Simulation summary

PbSnO3 (P4mm), on the lattice of PbTiO3 | PBE | calculated direct band gap 2.930 eV [experiment: unstrained PbSnO3 (Fd-3m): band gap = 2.8 eV (powder, UV-vis diffuse reflectance)]